MnSe (space group No. 194) (at 4 GPa) was studied in DFT-PBEsol (remark: not the ground state), where its lowest optical-branch frequency at the BZ center (negative for an imaginary mode) equals 154.0 cm-1.
As measured, CaSi2 (P-3m1) has a volume of 22.25 Å³/atom (diffraction). tr6-CaSi2 was studied in rVV10, where its average volume per atom equals 22.2 A^3/atom.
Within r2SCAN+D3(BJ), In4SeS3 (space group P-3m1) (+1% biaxial strain in the (0001) plane) is found to have an average volume per atom of 27.6 A^3/atom.
W4Se3Te5 (space group No. 156) (+0.8% biaxial strain in the (0001) plane) was studied in rev-vdW-DF2, where its ε⊥ (normal to the (0001) plane) equals -0.380 %.
Within HSE06@PBE, Ga7AlP3As5 (space group No. 6) (+2% biaxial strain in the (001) plane) is found to have a computed band-gap energy of 1.42 eV.
Sn2Si3Ge5 (space group No. 8) (+2.4% biaxial strain in the (100) plane) was studied in DFT-PBEsol, where its strain energy equals 11.78 meV atom⁻¹ and its average in-plane stress (σxx + σyy)/2 (tensile > 0) equals 3.218 GPa.
Experiment gives PbO (Pbcm) a band gap of 2.8 eV (massicot (β), approximate value). Within HSE06@PBE, beta-PbO (space group No. 57) (started as Pbcm) is found to have a computed band-gap energy of 2.98 eV.
Within DFT-PBE, Ta3WVC5 (space group No. 160) is found to have an enthalpy of formation of -0.43 eV atom⁻¹.
A sheet of ZnSc2S4 (on the lattice of ZnIn2S4) was studied in DFT (LDA) (remark: doubtful), where its work function φ equals 6.95 eV.
Experimentally, CuI (F-43m) has a static permittivity of 6.5. Within DFT-PBE, wurtzite CuI (remark: doubtful) is found to have a static dielectric constant ε0 of 7.7.
Within PBE+D3(BJ), HfPtS4 (space group No. 10) is found to have an average of the 6 shortest interatomic distances from the Pt site of 2.423 Å.
CoAl3 (space group No. 221) (-1.5% uniaxial strain along [111]) was studied in DFT-PBE (remark: without LO-TO splitting), where its highest Γ-point phonon frequency equals 414 cm-1.
Within SevenNet-0 (machine-learned potential), Fe2Co3Ni (space group No. 8) is found to have an average volume per atom of 10.9 A^3/atom.
Within DFT-PBE, Zr2N2O (space group P21/m) (-1.5% biaxial strain in the (001) plane) is found to have a longest Zr–X distance (X = first-shell neighbor) of 2.307 Å and an ε⊥ (normal to the (001) plane) of 1.396 %.
Within MS2, BN (space group No. 216) (at 3 GPa) is found to have an orientationally averaged effective hole mass (harmonic average) of 0.522 m0.
Within DFT-PBEsol, Ge2ZrNbO6 (space group No. 25) is found to have an average volume per atom of 13.4 A^3/atom.